Simulation summary

NiSe$_{2}$ (nickel diselenide) (space group P2/m, #10) | r2SCAN+rVV10 | enthalpy of formation -0.32 eV per atom [experiment: NiSe2 (Pa-3): formation enthalpy = -108.9 kJ/mol (298 K, quoted from Gmelin's Handbook of Inorganic Chemistry)]
WS2, doped with 10^20.3 cm⁻³ Nb, grown at 700 °C with anion share 0.7 | r2SCAN (remark: in holes, at the solubility limit) | log10 of the doping limit in cm⁻³ 20.52
NaCaAcCl$_{6}$ (space group P3, #143) | r²SCAN | ρ$_{calc}$ 3.76 g/cc | decomposition energy (negative if stable) 20 meV per atom | cohesive energy per atom 4.24 eV per atom
B4O5S (space group P21/m) | r2SCAN+rVV10 | net magnetization 0.00 Bohr magnetons per atom
Y$_{2}$Ru$_{2}$I (space group P$\bar{6}$m2, #187) | r²SCAN | ρ$_{calc}$ 6.35 g/cc | cohesive energy per atom 5.06 eV per atom | DOS at the Fermi level 0.549 per eV per atom
ZrP2S6 (space group P42/m) | vdW-DF3-opt2 | net magnetization 0.00 Bohr magnetons per atom
Gd$_{2}$RuPd (space group P4/mmm, #123) | r²SCAN | enthalpy of formation -0.55 eV per atom
InAlTeO$_{6}$ (space group P312, #149) | r²SCAN | average volume per atom 11.1 Å3/atom